DFT results

PET-OMat-S (machine-learned potential) predicts that Ta2O5 [Pmmn] has a lowest zone-centre optic mode frequency (negative when imaginary) of 22.26 cm-1. GFN1-xTB (tight binding) predicts that fluorite-type CoSi2 [Fm-3m] (+0.75% biaxial strain in the (001) plane) (remark: without LO-TO splitting) has an ω_max(Γ) of 333 cm-1. AM05 predicts that Mg3ZnO4 [Cmmm] has a calculated minimum vertical band gap of 3.304 eV. DFT (PBEsol) predicts that BaPbZr2O6 [Cmcm] has an electron effective mass of 0.62 m0. r2SCAN meta-GGA gives Pb7GeO8 [Cm] (remark: doubtful: it includes the strain energy of another functional's geometry) a heat of formation of -1.21 eV per atom. DFT (PBEsol) predicts that AgAu2Sn [Pmm2] (+1.2% uniaxial strain along [010]) has an average volume per atom of 18.4 Å³/atom. revPBE gives YTaFe4 [P-6m2] (spins ferromagnetic) a net magnetic moment μ of 1.05 μB/atom. DFT (PBEsol) gives MnPd2Al [Fm-3m] (on the lattice of MnCu2Al) a lowest zone-centre optic mode frequency (negative when imaginary) of 171.1 cm-1. DFT (PBEsol) predicts that δ′-Ti2N (at 5 GPa) has a relative volume change of -2.482 %. r2SCAN meta-GGA gives Ir2NiCoAl8 [C222] (remark: doubtful: it includes the strain energy of another functional's geometry) a heat of formation of -0.54 eV per atom. GW (G0W0@PBE) gives rocksalt NaCl [Fm-3m] a calculated bandgap energy of 7.85 eV. In the lab, it shows a band gap of 8.6 eV (NaCl structure). LAK predicts that TaWC2 [C2/m] has an electronic DOS in a window of about ±0.4 eV centered on the Fermi energy of 0.356 states/eV per atom. HSE06@PBE predicts that phenacite-type Ge3N4 (+1.2% biaxial strain in the (0001) plane) has a calculated bandgap energy of 3.14 eV. DFT (PBE) gives Pb2ZrHfO6 [Pmm2] (+1.6% uniaxial strain along [001], other dimensions held) an electron effective mass of 0.34 m0. DFT (PBE) gives YInSc5N7 [Cm] (-1% biaxial strain in the (001) plane) an E_strain of 2.963 meV atom⁻¹ and a mean in-plane stress σ∥ (positive = tensile) of -3.952 GPa. DFT (PBEsol) gives Sc4Ir7Co [C2/m] an average volume per atom of 15.9 Å³/atom. SevenNet-l3i5 (machine-learned potential) predicts that TaMo2N3 [P-3m1] has a lowest zone-centre optic mode frequency (negative when imaginary) of -123.7 cm-1. DFT (PBE) predicts that Hf2ZrV2S10 [R3m] has a largest local magnetic moment (spin contribution) of 1.785 μB. GFN1-xTB (tight binding) gives Ti2CN [P4/mmm] (at 8 GPa) a lowest zone-centre optic mode frequency (negative when imaginary) of 234.8 cm-1. DFT (PBE) predicts that layered perovskite Cs3Sb2Br9 (-1% uniaxial strain along [1-100]) has an E_strain of 0.142 meV atom⁻¹ and a σ (uniaxial, tension positive) of -0.113 GPa. DFT (PBEsol) predicts that CsRbCl2 [P-3m1] (+3% biaxial strain in the (0001) plane, other dimensions held) (remark: without LO-TO splitting) has an ω_max(Γ) of 131 cm-1. GW (G0W0@PBEsol) gives PbSnO3 [Amm2] a calculated bandgap energy of 2.05 eV. In experiments on PbSnO3 (Fd-3m), the band gap is 2.8 eV (powder, UV-vis diffuse reflectance). r2SCAN meta-GGA predicts that Zn6GaAl3O12 [Cm] (+2% biaxial strain in the (001) plane) has a hole conductivity effective mass (directional harmonic mean) of 1.375 m0, an E_strain of 6.225 meV atom⁻¹ and a mean in-plane stress σ∥ (positive = tensile) of 4.813 GPa. r2SCAN+rVV10 gives rocksalt CdS [Fm-3m] (started as rocksalt) (remark: doubtful: it includes the strain energy of another functional's geometry) an energy difference ΔE with respect to the zincblende phase of 40.03 meV atom⁻¹. MACE-MPA-0 (machine-learned potential) predicts that VW [Cmmm] (+2% biaxial strain in the (001) plane) has an average volume per atom of 15.2 Å³/atom. PET-OMat-S (machine-learned potential) predicts that TaW2N3 [P-6m2] has an elastic stiffness coefficient c44 of 106.9 GPa. PBE0 gives Sc5Al3N8 [P3m1] a calculated minimum vertical band gap of 3.883 eV. DFT (PBEsol) gives WVSe3Te [P3m1] an electronic DOS in a window of about ±0.2 eV centered on the Fermi energy of 0.301 states/eV per atom, a spin polarization around the Fermi energy of -46.02 % and a largest local magnetic moment (spin contribution) of 1.160 μB. r2SCAN meta-GGA predicts that HfZn [Pm-3m] has an average volume per atom of 17.7 Å³/atom. PBE+D3(BJ) predicts that BiSbTe3 [P2/m] (+3% uniaxial strain along [010]) has a maximum first-shell bond length around tellurium of 3.225 Å and an avg. transverse strain εT of -1.012 %. HSE06 hybrid DFT predicts that AlBN2 [Amm2] (at 0.5 GPa) has a calculated bandgap energy of 3.84 eV. DFT-LDA gives TaNbC2 [P-6] an electronic DOS in a window of about ±0.4 eV centered on the Fermi energy of 0.533 states/eV per atom.